Crystal & Space group & Method & Cell volume per atom [Å³ per atom] & expt. \\
\hline
Ba$_{2}$AlF$_{7}$ & P4$_{2}$/m, no. 84 & r2SCAN & 16.9 & - \\
Ag$_{6}$Mo$_{2}$O$_{7}$IF$_{3}$ & P3m1, no. 156 & r2SCAN & 15.8 & - \\
diaspore (AlO(OH)) & Pnma, no. 62 & r2SCAN & 7.4 & volume 7.37 Å³/atom (diffraction) \\
MnO & P4$_{2}$/mnm, no. 136 & r2SCAN+U & 13.9 & MnO (Fm-3m): volume 10.98 Å³/atom (diffraction) \\
CeNiP & P63/mmc & r2SCAN & 18.0 & - \\
Nd$_{2}$CrO$_{4}$ & I4/mmm, no. 139 & r2SCAN & 13.9 & - \\
BaSr$_{2}$GaO$_{4}$F & I4/mcm, no. 140 & r2SCAN & 15.1 & - \\
YMnAsO & I4mm, no. 107 & r2SCAN+rVV10 & 18.0 & - \\
MnCl & Pm-3m & r2SCANh & 17.0 & - \\
Mg$_{2}$NiCo$_{2}$Se$_{5}$ & P-4m2, no. 115 & r2SCAN & 22.9 & - \\
MnFe$_{6}$PtN$_{2}$ & P4/mmm, no. 123 & r2SCAN & 11.3 & - \\
CsCl-type MnRh & - & r2SCAN & 14.0 & volume 14.10 Å³/atom (diffraction) \\
RaFe$_{2}$AsP & I4mm, no. 107 & r2SCAN & 21.4 & - \\
Mn$_{2}$Fe$_{9}$Co$_{9}$ & P4/mmm, no. 123 & r2SCAN & 11.5 & - \\
antifluorite Li$_{2}$Te & Fm-3m, no. 225 & r2SCAN & 23.0 & volume 22.93 Å³/atom (diffraction) \\
Mn$_{4}$Ru$_{2}$TlTe$_{2}$ & P4/mmm, no. 123 & r2SCAN & 20.4 & - \\